Simulation summary

## Ra2CuInO4 (P4/mmm), gallium-for-indium substitution (GaIn), 1 out of 4
HSE06 results
computed widest DOS gap near the Fermi level EF: 2.683 eV
computed electronic gap between occupied and empty levels: 2.683 eV

## HfPtS2Se2 (P3m1), neutral S-on-Se antisite (next to 3 Hf), 24-atom cell
HSE06+D3(BJ) results
computed widest DOS gap near the Fermi level EF: 0.980 eV
computed electronic gap between occupied and empty levels: 0.980 eV

## ordered Na0.5Li0.5YF4 (Cmcm), neutral interstitial lithium (Li_i), supercell of 24 atoms
LDA results
computed widest DOS gap near the Fermi level EF: 6.004 eV
computed electronic gap between occupied and empty levels: 0.139 eV

## BaGeP2 (I-42d)
LDA results
computed widest DOS gap near the Fermi level EF: 0.409 eV
computed electronic gap between occupied and empty levels: 0.409 eV

## Cd6S5Te (Cm), neutral missing sulfur atom (VS) (site 3 of 5), supercell of 36 atoms
SCAN0 results
computed widest DOS gap near the Fermi level EF: 2.612 eV
computed electronic gap between occupied and empty levels: 2.612 eV

## SrTl2SnCl6 (R3), selenium-for-chlorine substitution (SeCl) (site 2 of 2), 1 out of 18
sX-LDA results
computed widest DOS gap near the Fermi level EF: 2.318 eV
computed electronic gap between occupied and empty levels: 0.913 eV
net magnetic moment of the simulation cell (spin only): 1 μ_B
maximum local spin moment: 0.368 μ_B

## Mo3S5Te, neutral missing sulfur atom (VS) (site 4 of 5) in a sheet, supercell of 27 atoms
MS0 results
computed widest DOS gap near the Fermi level EF: 1.207 eV
computed electronic gap between occupied and empty levels: 1.207 eV

## weberite Sr2Sb2O7
HSEsol results
computed widest DOS gap near the Fermi level EF: 3.175 eV
computed electronic gap between occupied and empty levels: 3.175 eV
observed: band gap 3.86 eV (powder, UV-vis diffuse reflectance)

## BeAl2SiN4 (I-42m), cadmium-for-aluminum substitution (CdAl), 1 out of 16
DSH results
computed widest DOS gap near the Fermi level EF: 3.423 eV
net magnetic moment of the simulation cell (spin only): 1 μ_B
maximum local spin moment: 0.151 μ_B

## CdZn2S3 (R3m)
GW (G0W0@PBEsol) results
computed widest DOS gap near the Fermi level EF: 2.488 eV
computed electronic gap between occupied and empty levels: 2.488 eV

## AlBNP (R3m), neutral missing phosphorus atom (VP), supercell of 64 atoms
LDA results
computed widest DOS gap near the Fermi level EF: 0.866 eV
computed electronic gap between occupied and empty levels: 0.000 eV

## K3LaF6 (C2/m), Ti substituting for La, 1 in 4
r2SCAN results
computed widest DOS gap near the Fermi level EF: 5.127 eV
computed electronic gap between occupied and empty levels: 1.111 eV

## Ga2AlBN4 (P-42m), germanium-for-boron substitution (GeB), 1 out of 4
PBEsol results
computed widest DOS gap near the Fermi level EF: 2.444 eV
computed electronic gap between occupied and empty levels: 0.000 eV

## GeHfO3 (R3m), silver-for-germanium substitution (AgGe), 1 out of 7
DD-RSH-CAM results
computed widest DOS gap near the Fermi level EF: 4.143 eV
computed electronic gap between occupied and empty levels: 0.000 eV
net magnetic moment of the simulation cell (spin only): 1 μ_B
maximum local spin moment: 0.068 μ_B

## Y2V2O7 (C2/m), nitrogen-for-oxygen substitution (N_O) (site 3 of 3), 1 out of 21
r²SCAN0 results
remark: doubtful
computed widest DOS gap near the Fermi level EF: 2.416 eV

## BaTi2AlO6 (Cm), neutral missing titanium atom (VTi) (6-fold site), supercell of 30 atoms
HSE06 results
remark: doubtful: the cell, or its vacuum, may be too small for this result
computed widest DOS gap near the Fermi level EF: 2.630 eV
computed electronic gap between occupied and empty levels: 2.630 eV
maximum local spin moment: 0.476 μ_B